1. Tl2SeBr6 [#87]: r²SCAN+rVV10 Bader volume averaged over Tl sites 31.1 Å3, Bader volume averaged over Se sites 15.5 Å3, Bader volume averaged over Br sites 32.5 Å3
2. BaLaAgTe2Se [#63]: r²SCAN+rVV10 bulk modulus B0 42 GPa
3. Zn2(BO3)Cl [R-3c]: r2SCAN first-neighbor distance r(B–O) 1.37 Å, first-neighbor distance r(Zn–O) 1.94 Å, first-neighbor distance r(Zn–Cl) 2.28 Å
4. Hf5AlPb2 [#140]: r2SCAN Bader volume averaged over Hf sites 18.5 Å3, Bader volume averaged over Al sites 21.0 Å3, Bader volume averaged over Pb sites 29.4 Å3
5. Zn(IO3)2 [P21]: r2SCAN bulk modulus B0 37 GPa [experimental value: bulk modulus 21.6 GPa (powder, high-pressure X-ray diffraction)]
6. ordered Ba0.25Sr0.75Ag [#6]: r2SCAN Vzz at the Ba nucleus -5.37 ×10²¹ V/m², quadrupole asymmetry parameter for barium 0.78, Ba NQCC (absolute value) 30.7 MHz, highest NQR transition frequency for Ba 16.8 MHz
7. LiBeH3 [#2]: r2SCAN effective electron mass at 5° to the a direction 0.41 m0, effective electron mass at 6° to the b* axis 1.3 m0, electron effective mass in a direction tilted 9 degrees from the c axis 5.9 m0
8. BaCaZn [#107]: r2SCAN CIELAB lightness L* 84, CIE a* -4, b* coordinate in CIELAB colour space 12, chroma C* 13